orthorhombic TiMoCu2 (Pmmm) by revPBE → volume 14.2 Å³/atom
hexagonal TaTiC2 (P-6m2) by PBEsol → volume 12.4 Å³/atom
hexagonal SiSn (P-6m2) by PBEsol → volume 26.8 Å³/atom
cubic Na3LiCl4 (Pm-3m) by optB88-vdW → volume 20.7 Å³/atom
fluorite-type cobalt disilicide, under 15 GPa pressure by vdW-DF-cx → volume 11.9 Å³/atom [measured: CoSi2 (Fm-3m) at ambient pressure: volume = 12.87 Å³/atom (diffraction)]
cubic Ca4Te3S (Pm-3m) by PBEsol → volume 29.2 Å³/atom
zinc-blende GaP (F-43m), at 1.5 GPa by PET-MAD-S 1.6 (machine-learned potential) → volume 19.9 Å³/atom [measured: GaP (F-43m) at ambient pressure: volume = 20.24 Å³/atom (diffraction)]
MAX-phase Ti2CGe by r²SCAN → volume 13.3 Å³/atom